Simulation summary

At the r2SCAN+D3(BJ) level, Hg2AsI2 [#2] (at 2 GPa) (remark: without LO-TO splitting) shows a highest zone-center phonon of 253 cm⁻¹.
According to DFT (LDA), Zr2Ge [#140] has a formation energy of -0.82 eV per atom.
According to DFT-HSE06, HfPdAgAl [F-43m] (at 10 GPa) (remark: without LO-TO splitting) has a highest zone-center phonon of 254 cm⁻¹.
At the EAM (force field) level, Al5CuTi2 [#65] shows a shear modulus (Hill average) of 31.23 GPa, a Young's modulus (Hill average) of 80.94 GPa, a Poisson's ratio (Hill average) of 0.296, a longitudinal speed of sound in a polycrystal of 5.372 km/s, a transverse speed of sound in a polycrystal of 2.893 km/s and an elastic Debye temperature of 378.7 K.
At the EAM (force field) level, W3Ta2Ti [#123] shows a lowest optical phonon at the zone centre (negative if imaginary) of 82.96 cm⁻¹.
At the PET-OMAD-S (machine-learned potential) level, ZrLu2N3 [#164] shows a lowest optical phonon at the zone centre (negative if imaginary) of 107.7 cm⁻¹.
At the DFT-PBEsol level, ZrCu2Na2Se4 [#12] shows a formation energy of -0.93 eV per atom.
When GaFe2Ti (Fm-3m) is measured, a = 5.854 Å (diffraction). At the DFT-PBEsol level, Heusler GaFe2Ti shows a density of 8.008 g/cm³, a mean distance to the nearest neighbour of 2.490 Å, a lattice constant a of 5.751 Å and a mean distance from the Ti site to its 8 nearest neighbours of 2.490 Å.